Simulation summary

When hcp copper is calculated with PBE (remark: without LO-TO splitting), the top optical phonon is 234 cm⁻¹.
We ran MACE-MPA-0 (machine-learned potential) on V2ZrN3 (No. 139) (remark: without LO-TO splitting) and found that its top optical phonon is 522 cm⁻¹.
When SnAg2Mn (No. 225) is calculated with PBEsol (remark: without LO-TO splitting), the top optical phonon is 148 cm⁻¹.
We ran PBEsol on LiCuS (F-43m) (at 4 GPa) (remark: without LO-TO splitting) and found that its top optical phonon is 420 cm⁻¹.
We ran LDA on SnS (R3m) (remark: without LO-TO splitting) and found that its top optical phonon is 69 cm⁻¹.
We ran PBEsol on InAl2Sb3 (I-4m2) (remark: without LO-TO splitting) and found that its top optical phonon is 322 cm⁻¹.
We ran PET-MAD-S 1.6 (machine-learned potential) on Pb2SSe (No. 25) (remark: without LO-TO splitting) and found that its top optical phonon is 83 cm⁻¹.
In the lab, Si0.5Ge0.5 (diamond-type random alloy, Fd-3m) shows a highest zone-centre phonon of 490 cm⁻¹ (film, 300 K, Raman scattering). We ran PET-OMAD-S (machine-learned potential) on wurtzite SiGe (-2.4% uniaxial strain along [11-20]) (remark: without LO-TO splitting) and found that its top optical phonon is 406 cm⁻¹.
In experiments on unstrained BN (hexagonal, P63/mmc), the highest zone-centre phonon is 1370 cm⁻¹ (Lorentz oscillator parameters from literature infrared data). We ran GFN1-xTB (tight binding) on boron nitride (BN) (No. 194) (-1% biaxial strain in the (0001) plane) (remark: without LO-TO splitting) and found that its top optical phonon is 1315 cm⁻¹.
We ran r²SCAN+rVV10 on AlB2N3 (No. 42) (remark: without LO-TO splitting) and found that its top optical phonon is 1220 cm⁻¹.
We ran PET-OMAD-S (machine-learned potential) on NbHf2Zr (No. 25) (remark: without LO-TO splitting) and found that its top optical phonon is 160 cm⁻¹.
We ran PET-OMat-S (machine-learned potential) on Hg2PCl (R3m) (remark: without LO-TO splitting) and found that its top optical phonon is 287 cm⁻¹.